How well do first-principles methods describe TiCrP (P-62m)?

Volume: experiment: 12.96 Å³/atom (diffraction) | calculated: DFT (PBE) 12.79 Å³/atom; HSE12s 12.33 Å³/atom; MACE-MPA-0 (machine-learned potential) 12.82 Å³/atom; DFT-LDA 12.08 Å³/atom; rMS-RPBEl 12.71 Å³/atom; HSE06 hybrid DFT 12.4 Å³/atom; r2SCAN meta-GGA 12.65 Å³/atom; DFT (PBEsol) 12.39 Å³/atom; optB88-vdW 12.82 Å³/atom; PET-OMat-S (machine-learned potential) 12.76 Å³/atom; MS-B86bl 12.68 Å³/atom; PET-MAD-S 1.6 (machine-learned potential) 12.72 Å³/atom; HSEsol 12.13 Å³/atom
Lattice constant a: experiment: 6.4 Å (diffraction) | calculated: r2SCAN meta-GGA 6.378 Å; DFT (PBE) 6.405 Å; DFT (PBEsol) 6.344 Å
Lattice constant c: experiment: 3.29 Å (diffraction) | calculated: DFT (PBEsol) 3.2 Å; DFT (PBE) 3.241 Å; r2SCAN meta-GGA 3.227 Å